formula, symmetry, system, experiment, functional, remark, result
MgBeS4, P21/c, -, -, PET-OMAD-S (machine-learned potential), -, bulk elastic modulus 77 GPa
Ti3VSi4, Pmmm, "[100] axis strained by +2.4%, remaining dimensions unchanged", -, DFT-PBEsol, -, mean nearest-neighbor separation 2.584 Å; minimum first-shell coordination distance d_min of Si 2.568 Å; maximum first-shell Si–neighbour separation r_max 2.838 Å
PtSe2, -, sheet, -, DFT-HSE06, -, theoretical energy gap 1.99 eV
Al2PAs, P3m1, at 2 GPa, -, DFT (LDA), -, cell volume per atom 20.7 Å³ per atom
Ga2AlN3, P3m1, -, "Ga2AlN3 (alloy, P63mc): band gap = 4.09 eV (film, photoluminescence peak)", GW (G0W0 from PBE), -, theoretical smallest direct gap 3.382 eV
Bi3InS3Se3, R3m, -, -, PBE+D3(BJ), -, heat of formation -0.46 eV/atom
YSc3AlN5, R3m, -, -, DFT-PBEsol, -, heat of formation -1.82 eV/atom
hcp silver, P63/mmc, (0001)-plane biaxial strain: +3%, -, DFT-PBEsol, -, strain along the (0001) plane normal -2.292 %
ordered SnSe1.5Te0.5, -, 2D sheet, -, rSCAN, doubtful, ionization potential 5.83 eV
TmNiAs, F-43m, same cell size and shape as TmNiSb, -, WC, "doubtful: the cells may be in different spin or electronic states, so their differences needn't come from the stated change", DOS within ~0.2 eV of EF 3.341 states/eV per atom; mean Fermi velocity ⟨vF⟩ 0.554 10⁵ m/s; degree of spin polarisation around EF -87.80 %; largest single-site spin moment (m_max) 1.615 μB
HfTi6N7, C2/m, -2.4% uniaxial strain along [001], -, SevenNet-0 (machine-learned potential), -, cell volume per atom 9.9 Å³ per atom
ordered Mg0.2Zn0.8O, C2/m, +0.75% uniaxial strain parallel to [001], -, DFT-PBEsol, -, electron band mass 0.21 m₀
CuAu-ordered InGaP2, P-4m2, -, -, DFT-PBE, -, cell volume per atom 23.5 Å³ per atom
monoclinic potassium hexachlorostannate, -, -, -, DFT-PBEsol, -, minimum distance from Sn to any other atom 2.441 Å
In2NP, Pmn21, -, -, DFT-PBEsol, without LO-TO splitting, maximum zone-center phonon frequency (no LO-TO splitting) 500 cm^-1
ordered Sn0.5Ge0.5C7, Imm2, -, -, PET-MAD-S 1.6 (machine-learned potential), -, cell volume per atom 7.7 Å³ per atom
rock-salt cesium iodide, -, (001)-plane biaxial strain: -1.5%, unstrained CsI (Pm-3m): highest zone-centre phonon = 63.7 cm⁻¹ (give or take 1.7), DFT-PBE, without LO-TO splitting, maximum zone-center phonon frequency (no LO-TO splitting) 61 cm^-1
ordered Ge0.75Si0.25O2, Cmmm, (001)-plane biaxial strain: +3%, -, DFT-PBEsol, -, lattice parameter a 6.347 Å; length of lattice vector b 6.371 Å; length of lattice vector c 5.586 Å; crystallographic density Dx 5.498 g/cm^3; mean nearest-neighbor separation 1.834 Å; minimum first-shell coordination distance d_min of Ge 1.867 Å
PbSi3C3Sn, P3m1, "(0001) plane strained biaxially by +1.6%, remaining dimensions unchanged", -, rev-vdW-DF2, "doubtful: the k-mesh, or the interpolation on it, may be too coarse", DOS within ~0.2 eV of EF 0.247 states/eV per atom
ordered Hf0.5Ti0.5O2, P21, +1% uniaxial strain parallel to [100], unstrained Hf0.5Ti0.5O2 (Pbcn): density = 7.21 g/cm³, DFT-PBE, -, lattice parameter a 5.056 Å; length of lattice vector b 5.046 Å; length of lattice vector c 5.187 Å; crystallographic density Dx 7.400 g/cm^3; mean nearest-neighbor separation 1.993 Å; minimum first-shell coordination distance d_min of Ti 1.872 Å
trigonal magnesium antimonide, -, -, "bulk modulus = 38 GPa (trigonal CaAl2Si2-type, 300 K, equation of state fit to powder XRD)", DFT-PBEsol, -, bulk elastic modulus 46 GPa
Zr3GeO8, Pmmm, -, -, DFT-PBE, -, hole effective mass (harmonic mean over directions) 2.163 m₀
Zn3InAlO6, R3m, at a pressure of 10 GPa, -, DFT-PBE, -, theoretical energy gap 0.00 eV
ordered Sc0.5In0.5N, P4/mmm, -, -, DFT-PBEsol, -, cell volume per atom 11.9 Å³ per atom